Q: What does HISS give for Tl$_4$PbTe$_3$ (space group I4/mcm, no. 140) (on the r2SCAN+rVV10 structure)?
A: The calculated lowest direct bandgap is 0.44 eV.
Experiment gives Tl4PbTe3 (I4/mcm) a band gap of 0.19 eV (tetragonal, single crystal, ellipsometry / UV-vis diffuse reflectance).

Q: What does vdW-DF2 give for YNiAl$_2$ (space group Cmcm, no. 63)?
A: The atomic volume is 18.7 Å³/atom.